Calculated properties

DFT-r2SCAN run on cubic perovskite BaGeO3, initial space group C2/m finished: cell volume per atom = 12.0 Å3/atom
DFT (LDA) run on Nb6Zn7 [R-3m, no. 166], -4.5% (0001) biaxial strain finished: cell volume per atom = 13.9 Å3/atom
RPBE run on MoFeIn [I4mm, no. 107], same cell size and shape as MoFeAl finished: electronic density of states near the Fermi level (within about 0.2 eV) = 0.834 states/eV per atom, average band velocity magnitude at E_F = 2.906 10⁵ m/s, spin polarization near E_F = 22.42 %, maximum local spin moment = 1.026 μB
DFT-PBEsol run on VSn2PtS8, 2D sheet, in-plane strain: -1.6%, biaxial finished: net magnetization = 0.08 μ_B/atom
DFT-PBE run on CoCuSi2 [Pmn21, no. 31], same cell size and shape as CoCuGe2 finished: electronic density of states near the Fermi level (within about 0.2 eV) = 0.474 states/eV per atom
TPSS run on NiO [Fm-3m, no. 225], (001) in-plane biaxial strain of +1.5%, no out-of-plane cell relaxation (remark: not the ground state) finished: electronic density of states near the Fermi level (within about 0.2 eV) = 0.214 states/eV per atom, average band velocity magnitude at E_F = 2.331 10⁵ m/s, spin polarization near E_F = 16.54 %, maximum local spin moment = 1.622 μB; vs observed: unstrained NiO (Fm-3m): ordered moment 1.77 μB (for Ni)
DFT-PBE run on Cu6PbSb [P4/mmm, no. 123] finished: formation energy = 0.18 eV atom⁻¹
DFT-PBEsol run on Nb3WO8 [P2/m, no. 10], ε_[010] = -1%, uniaxial finished: d_max from O to its first coordination shell = 2.073 Å, ⟨ε_⊥⟩ = 0.275 %
DFT-PBEsol run on TaOTe [Cmmm, no. 65] finished: electronic density of states near the Fermi level (within about 0.2 eV) = 0.641 states/eV per atom
DFT-PBE run on Pd3Fe [I4/mmm, no. 139] finished: electronic density of states near the Fermi level (within about 0.2 eV) = 0.739 states/eV per atom, average band velocity magnitude at E_F = 2.964 10⁵ m/s, spin polarization near E_F = -47.17 %, maximum local spin moment = 3.257 μB, relative energy vs. the Pm-3m polymorph = 2.21 meV per atom; vs observed: Pd3Fe (Cu3Au type, Pm-3m): ordered moment 3.1 μB (for Fe, atomically ordered, neutron diffraction)
DFT-PBEsol run on SiC [P63/mmc, no. 194] finished: cell volume per atom = 10.9 Å3/atom; vs observed: SiC (R3m): volume 10.35 Å³/atom (diffraction)
DFT-PBE run on fcc Fe [Fm-3m, no. 225] (remark: not the ground state) finished: net magnetization = 1.06 μ_B/atom; vs observed: Fe (fcc, Fm-3m): saturation moment per atom 2.5 μB (film, metastable fcc, epitaxial, high-spin, lattice constant 3.65 A)
DFT-PBEsol run on TaRhS4, sheet finished: IP = 5.81 eV
DFT-PBEsol run on Cr4ZrMo3N8 [Cm, no. 8], ε_[010] = -3.6%, uniaxial finished: cell volume per atom = 9.0 Å3/atom
PBE+D3(BJ) run on rhombohedral Sb2Se3 [R-3m] finished: cell volume per atom = 26.2 Å3/atom; vs observed: Sb2Se3 (Pnma): volume 27.09 Å³/atom (diffraction)
rev-vdW-DF2 run on MnNiP2S6 [C2, no. 5] (remark: doubtful: the gap is so narrow that the bands may be inverted) finished: directionally averaged hole effective mass (harmonic mean) = 0.736 m₀
DFT-PBE run on LaNbSe4 [I41/a, no. 88] finished: calculated minimum direct band gap = 0.793 eV
DFT-PBEsol run on Tl2Cu2SnS4 [Ibam, no. 72], +2.4% (100) biaxial strain finished: E_strained − E_unstrained = 2.405 meV per atom, mean biaxial stress (tension positive) = 0.771 GPa
HSE06@PBE run on GeHfO3 [I4/m, no. 87] finished: calculated minimum direct band gap = 3.012 eV
DFT-PBE run on Pd2InSb [Pmma, no. 51], (010) in-plane biaxial strain of +2%, no out-of-plane cell relaxation finished: average nearest-neighbor distance = 2.796 Å, shortest Sb–neighbor distance in the first coordination shell = 2.783 Å, d_max from Sb to its first coordination shell = 2.818 Å
DFT-PBE run on NaCl-type CuO finished: formation energy = -0.38 eV atom⁻¹; vs observed: CuO (monoclinic, C2/c): formation enthalpy -155.2 kJ/mol (298 K)
MACE-MPA-0 (machine-learned potential) run on KNa2PS4 [I-42m, no. 121] finished: bulk elastic modulus = 23 GPa
DFT-HSE06 run on beta-tridymite SiO2 [P63/mmc] finished: calculated minimum direct band gap = 7.093 eV; vs observed: SiO2 (P42/mnm): optical gap 8.75 eV (single crystal, 290 K, optical absorption threshold)
DFT-PBE run on beta-SrBr2 [Fm-3m] (remark: without LO-TO splitting) finished: maximum zone-center phonon frequency (no LO-TO splitting) = 107 cm^-1